Simulation summary

AlBiO$_3$ (#99), pressure: 5 GPa
functional: PBEsol
remark: without LO-TO splitting
highest phonon wavenumber at q = 0 (without LO–TO splitting): 726 cm^-1

ZrSc$_2$Zn$_2$ (#139), in the Mg$_2$Sc$_2$Zr lattice
functional: TM
mean density of states in a window of roughly ±0.2 eV centred on E$_F$: 0.979 states/eV per atom

FeNb$_5$ (#123)
functional: MEAM (force field)
remark: without LO-TO splitting
highest phonon wavenumber at q = 0 (without LO–TO splitting): 218 cm^-1

Cd$_3$SSe$_2$ (#44)
functional: r2SCAN
cell length a: 4.276 angstrom
cell parameter along the b axis: 12.84 angstrom
lattice parameter c: 6.042 angstrom
density: 5.280 g/cm^3
mean nearest-neighbour (NN) spacing: 2.583 angstrom

AgPdHf$_4$ (#65)
functional: PBEsol
formation energy: -0.3 eV atom⁻¹

Pd2AuAl (P4/mmm)
functional: PET-OMAD-S (machine-learned potential)
Voigt–Reuss–Hill shear modulus: 46.65 GPa
Young's modulus E in the Hill approximation: 128.1 GPa
elastic tensor component C$_{11}$: 220.2 GPa
elastic tensor component C$_{12}$: 130.0 GPa
elastic tensor component C$_{13}$: 154.7 GPa
elastic tensor component C$_{33}$: 195.1 GPa

RuRbKSe$_2$Cl$_4$ (#119)
functional: SCAN+rVV10
remark: doubtful: the gap is so narrow that the bands may be inverted
hole eff. mass (directional harmonic avg.): 0.557 m0

InAg$_2$LaO$_4$ (#164)
functional: PBEsol
remark: doubtful
hole eff. mass (directional harmonic avg.): 2.975 m0

Ti$_2$HfS$_5$Se (#156)
functional: optPBE-vdW
mean atomic volume: 22 A^3/atom

GaIn$_2$As$_3$ (#44)
functional: PBEsol
wavenumber of the lowest-lying optical phonon at the Brillouin zone centre (negative if imaginary): 51.15 cm^-1
isotropic average of the lattice thermal conductivity tensor at 300 K: 15.04 W m-1 K-1
Tr(κ$_L$)/3 at 300 K with zero isotopic mass variance: 15.09 W m-1 K-1

indium monoarsenide (#136)
functional: PET-OMAD-S (machine-learned potential)
remark: without LO-TO splitting
highest phonon wavenumber at q = 0 (without LO–TO splitting): 229 cm^-1
observed: InAs (zincblende, F-43m): highest zone-centre phonon 217.4 cm⁻¹ (300 K, polarized micro-Raman)

Al$_3$N$_2$As (#119)
functional: HSE06
mean atomic volume: 14 A^3/atom

Ga$_3$AlAg$_6$Ba$_2$ (#187)
functional: PET-OMat-S (machine-learned potential)
elastic tensor component C$_{44}$: 22.83 GPa
Poisson's ratio (Voigt–Reuss–Hill average): 0.334
longitudinal sound speed in the polycrystalline material: 3.321 km/s
transverse wave speed c$_T$ in a polycrystalline solid: 1.657 km/s
elastic Debye temperature θ$_D$: 196.1 K

PdNi$_3$La$_2$As$_4$ (#21)
functional: PET-OMat-S (machine-learned potential)
highest Γ-point phonon frequency of the simulation cell: 228.9 cm^-1

CuKC$_2$ (#123)
functional: RPA@r2SCAN
formation energy: 0.2 eV atom⁻¹

Zn$_3$NbTi$_2$ (#123)
functional: PBEsol
elastic tensor component C$_{33}$: 183.3 GPa
elastic tensor component C$_{44}$: 113.6 GPa
polarization-averaged intraband plasma energy: 4.781 eV
free-carrier plasma energy in the ab plane: 5.357 eV
Drude plasma energy ħω_p along the c axis: 3.341 eV
direction-averaged ρλ: 9.029 10⁻¹⁶ Ω m²

WFeV$_2$ (#123)
functional: RPA@PBEsol
remark: doubtful: it includes the strain energy of another functional's geometry
mixing enthalpy with respect to Pm-3m VW and Pm-3m VFe: -5.468 meV atom⁻¹

CsBr3 (R-3m)
functional: AM05
remark: doubtful: it includes the strain energy of another functional's geometry
formation energy: -1.0 eV atom⁻¹
observed: CsBr3 (Pnma): formation enthalpy -432.6 kJ/mol (298.15 K, National Bureau of Standards evaluation of measurements)

Cd$_2$MgS$_2$Se (#44), pressure: 1 GPa
functional: r2SCAN-L
mean atomic volume: 25 A^3/atom

SnCuAu$_2$ (#160)
functional: PBEsol
wavenumber of the lowest-lying optical phonon at the Brillouin zone centre (negative if imaginary): 80.21 cm^-1
e-ph resistivity at 300 K (I ∥ ab): 11.95 μΩ-cm
phonon contribution to the c-axis resistivity at 300 K: 14.42 μΩ-cm
λ: 0.586
mean free path l$_e$ of conduction electrons at 300 K: 8.379 nm

Al$_2$Cu$_2$Ti (#139)
functional: PBEsol
remark: without LO-TO splitting
highest phonon wavenumber at q = 0 (without LO–TO splitting): 334 cm^-1

BeMg$_2$Se$_3$ (#9), in the Mg$_2$BeS$_3$ lattice
functional: PBEsol
theoretical min. direct gap: 2.735 eV

Zn$_3$PI$_3$ (#6), under uniaxial strain of -3.6% in the [100] direction
functional: LDA
theoretical min. direct gap: 1.740 eV

CuPtAg4 (C2/m)
functional: HSE06
bulk elastic modulus: 114 GPa

Tl3TeBr (C2/m), +3% biaxial strain in the (100) plane, other dimensions held
functional: evGW@r2SCAN
theoretical min. direct gap: 1.471 eV

LiAg2NbS4 (P-42m)
functional: HSE06
highest Γ-point phonon frequency of the simulation cell: 445.3 cm^-1

RbFeO6Cl (P312)
functional: r2SCAN+rVV10
net magnetic moment μ: 0.2 μB per atom

TaRbSCl$_4$ (#5)
functional: TASK
theoretical min. direct gap: 3.382 eV

Ta2Pt (I4/mmm)
functional: HSE06
theoretical band gap E$_g$: 0.0 eV

CaLaCu2As2 (P-3m1), on the lattice of CaLaPd2As2
functional: r2SCAN
mean nearest-neighbour (NN) spacing: 2.722 angstrom
average of the 3 shortest interatomic distances from the Cu site: 2.493 angstrom

PtRuO$_4$ (#65), under biaxial strain of +2.4% in the (001) plane
functional: r2SCAN
theoretical band gap E$_g$: 0.0 eV

L10 CuAu, under uniaxial strain of -1.6% in the [001] direction
functional: revTPSS
remark: doubtful: the k-mesh, or the interpolation on it, may be too coarse
strain-induced change in total energy: 1.625 meV atom⁻¹
stress along the uniaxial loading direction (positive for tension): -1.168 GPa